formula	space group	case	method	theoretical band gap [eV]	measured
orthorhombic Au5Pd	#65	-	HISS	0.0	-
cubic rubidium hexabromoplatinate(IV)	#225	on the lattice of Rb2PtCl6	HSE06	2.0	-
monoclinic Ge2SSe3	#8	-	LDA	0.6	-
CdHg2ZnTe4	R3m	-	HSE06	0.6	-
trigonal potassium lutetium sulfide	#164	-	optB88-vdW	2.4	KLuS2 (R-3m): optical gap 4.03 eV (at room temperature, by photoluminescence excitation, on Eu-doped single-crystalline platelets)
tetragonal diplatinum silicide	#139	+2.4% biaxial strain in the (100) plane	HSE06	0.0	-
triclinic I8BrCl3	#1	-	DD-r²SCANH	2.7	-
MgBeZnSe3	P3m1	-	HISS	3.7	-